Calculated properties

According to PET-MAD-S 1.6 (machine-learned potential), AuCuGa2O4 [P-6m2] has an elastic constant C44 of 32.72 GPa, a Poisson's ratio (Hill average) of 0.334, a longitudinal speed of sound in a polycrystal of 5.445 km/s, a transverse speed of sound in a polycrystal of 2.719 km/s and an elastic Debye temperature of 402.5 K.
According to DD-RSH-CAM+SOC, BaHgO2 [P6_3/mmc, #194] has a calculated smallest direct gap of 5.548 eV.
According to r2SCAN, Pd [Fm-3m] (-1.6% uniaxial strain along [111]) has a volume of 14.9 Å³/atom. In the lab, unstrained Pd (Fm-3m) shows a volume of 14.75 Å³/atom (diffraction).
At the revTPSS level, TlSeS [P2_1/c, #14] (remark: doubtful: it includes the strain energy of another functional's geometry) shows a formation energy of -0.01 eV/atom.
According to rev-vdW-DF2, TlNbOBr4 [C2, #5] (+5.4% shear strain between [010] and [100]) has a calculated smallest direct gap of 1.301 eV.
At the HSE06 level, MgZnO2 [C2/m] (at 5 GPa) shows a calculated smallest direct gap of 4.450 eV. Experiment gives MgZnO2 (alloy, P63mc) a band gap of 4.5 eV (film).
According to SG4, Cs4BeSb2 [R-3m, #166] (remark: without LO-TO splitting) has a highest zone-center phonon frequency of 704 cm-1.
At the r2SCAN+rVV10 level, Nb4Mo [I4/m, #87] shows a density of states within about 0.2 eV of the Fermi level of 1.117 states/eV per atom.